First-principles data

1. RbCaSb (P4/nmm): r²SCAN+rVV10 and r²SCAN ν of the strongest IR band 171 1/cm, intensity of the strongest infrared line 270 km/mol, total infrared intensity 386 km/mol, wavenumber of the highest-lying longitudinal polar phonon 199 1/cm
2. Mg$_{6}$Bi$_{2}$PN (Fm-3m), n-type carriers: r²SCAN + spin-orbit coupling (remark: The undoped crystal's own electrons and holes change the coefficient by 10 μV/K or more up to 10¹⁸ per cm³ at 900 K, and the second set's often at heavier doping and lower temperature too. Those values hang on the gap, and on giving electrons and holes the same relaxation time. r2SCAN usually makes a gap too narrow. HSE06 gives these bands a gap of 0.61 eV) thermoelectric power (TEP) at 300 K with doping of 1e+18 per cubic centimetre -330 μV K⁻¹, thermoelectric power (TEP) at 300 K with doping of 1e+19 per cubic centimetre -206 μV K⁻¹, thermoelectric power (TEP) at 300 K with doping of 1e+20 per cubic centimetre -79 μV K⁻¹
3. CaZn$_{2}$Ti$_{2}$O$_{7}$ (Imm2), 600 K: r²SCAN median heat-carrier MFP 8.5 nm, median group velocity v$_{g}$ of the heat carriers 3.2 km s⁻¹, median lifetime of the phonons responsible for heat conduction 2.7 ps
4. Cr(SO$_{4}$)F (C2/c), 300 K: r²SCAN+U median velocity of phonons carrying heat along the best-conducting direction 3.3 km s⁻¹, median relaxation time τ of the heat carriers in the direction of maximum thermal conductivity 7.9 ps
5. ordered Mg$_{0.5}$Cd$_{0.5}$Se (R3m): r²SCAN+rVV10 average phonon frequency of the Mg atoms 246 1/cm, average phonon frequency of the Cd atoms 101 1/cm, average phonon frequency of the Se atoms 142 1/cm
6. ScInS$_{2}$ (R-3m), holes in the valence band: HSE06 + spin-orbit coupling peak relaxation-time-normalized power factor at 300 K 3.4 ×10¹⁰ W/(m K² s), peak relaxation-time-normalized power factor at 600 K 9.0 ×10¹⁰ W/(m K² s), peak relaxation-time-normalized power factor at 900 K 16 ×10¹⁰ W/(m K² s)
7. SrMg$_{2}$Au (Cmcm): PBEsol + spin-orbit coupling phonon energy at which the cumulative resistivity at 77 K reaches 50% of its total 9.5 meV
8. CuMnGaSe$_{3}$ (Cm), 300 K: r²SCAN phonon thermal conductivity in the a direction inside one 100 nm grain 2.4 W/mK, lattice contribution to the thermal conductivity along b within one grain of size 100 nm 3.4 W/mK, lattice thermal conductivity κ$_{L}$ of an individual 100 nm crystallite along the c axis 2.4 W/mK
9. cristobalite-type boron arsenate (I-4): r²SCAN static dielectric constant 5.4
10. KCoPO$_{4}$·H$_{2}$O (Pc): r²SCAN+U and HSE06 (remark: signs depend on the cell's orientation) e$_{31}$ component of the piezoelectric stress tensor 0.17 C/m², e$_{32}$ component of the piezoelectric stress tensor -0.04 C/m², e$_{33}$ component of the piezoelectric stress tensor -0.16 C/m², e$_{35}$ component of the piezoelectric stress tensor -0.01 C/m²
11. cryolite-type sodium hexafluorochromate(III): r²SCAN+U and HSE06 static dielectric constant 6.4
12. Ca$_{2}$Bi$_{2}$O$_{2}$S$_{3}$ (C2/m): r²SCAN phonon contribution to the Helmholtz free energy (T = 50 K) 38 meV/atom, phonon contribution to the Helmholtz free energy (T = 100 K) 34 meV/atom, phonon contribution to the Helmholtz free energy (T = 200 K) 16 meV/atom, phonon contribution to the Helmholtz free energy (T = 298 K) -12 meV/atom, phonon contribution to the Helmholtz free energy (T = 600 K) -138 meV/atom, phonon contribution to the Helmholtz free energy (T = 1000 K) -364 meV/atom
13. Mg$_{3}$Nb$_{6}$O$_{11}$ (P-3m1): r²SCAN average phonon frequency of the Mg atoms 334 1/cm, average phonon frequency of the Nb atoms 252 1/cm, average phonon frequency of the O atoms 445 1/cm
14. antifluorite magnesium germanide (Fm-3m), 300 K: r²SCAN force from third-order IFCs as % of that from second-order IFCs at classical thermal displacements 20, four-phonon scattering as a percentage of all scattering of heat-carrying phonons 8, percentage contribution of tunneling to thermal conductivity 2
15. orthorhombic Eu$_{2}$TiO$_{5}$, 600 K: r²SCAN median velocity of phonons carrying heat along the best-conducting direction 2.6 km s⁻¹, median relaxation time τ of the heat carriers in the direction of maximum thermal conductivity 5.9 ps
16. zinc indium telluride (I-42m): r²SCAN+rVV10 (remark: without LO-TO splitting) highest-frequency Γ mode without LO–TO splitting 183 1/cm [experiment: ZnIn2Te4 (I-4): highest zone-centre phonon = 171 cm⁻¹ (far-infrared reflectivity)]